Computed values

orthorhombic Cd₃SSeTe(010) surface in Imm2, No. 44, 8.8 Å thick film by HSE06@PBE => CBM depth below vacuum 4.07 eV
2H-WSSe, ultrathin sheet, 2L by r²SCAN+rVV10 (remark: doubtful) => CBM depth below vacuum 3.47 eV
InP(110) surface, 12.5 Å thick film by GGA-PBEsol => CBM depth below vacuum 4.11 eV [experiment: electron affinity = 4.4 eV ((110) face, derived from the photoelectric threshold)]
epsilon-GaTe in P-6m2, sheet, 3 layers by DFT-LDA => CBM depth below vacuum 4.16 eV
monoclinic As₂Se₃ in C2/m, No. 12, ultrathin sheet, 1 monolayer by PBE+rVV10L => CBM depth below vacuum 4.41 eV
CuPt-ordered InGaSb2 in R3m, (11-20) surface, 9.1 Å film by GGA-PBE => CBM depth below vacuum 3.95 eV
rhombohedral CuCrAsBr(112̄0) surface in R3m, No. 160, 5.6 Å thick film by GGA-PBE => CBM depth below vacuum 3.66 eV
Cu2O in Pn-3m, (111) surface, 9.8 Å film by HSEsol => CBM depth below vacuum 3.88 eV [experiment: Cu2O (cuprite, Pn-3m): electron affinity = 3.1 eV (300 K, approximate)]
rhombohedral PdPtF₆(112̄0) surface in R3̄, No. 148, 10.5 Å thick film by r²SCAN => CBM depth below vacuum 8.18 eV
TiO₂, slab cut parallel to the (001) plane, about 9 Å thick, with sulfur in place of the outermost oxygen by RPBE => CBM depth below vacuum 5.11 eV
TiS₃, neutral V_S center (3-fold site) in a sheet, periodic cell with 32 atoms by GGA-PBEsol (remark: doubtful) => CBM depth below vacuum 5.30 eV
α-GeTe in R3m, (11-20) surface, 10.4 Å film by r²SCAN => CBM depth below vacuum 4.17 eV [experiment: GeTe (R3m): electron affinity = 4.2 eV (2e+20 carriers per cm³, from Al-Al2O3-GeTe junction, tunnelling)]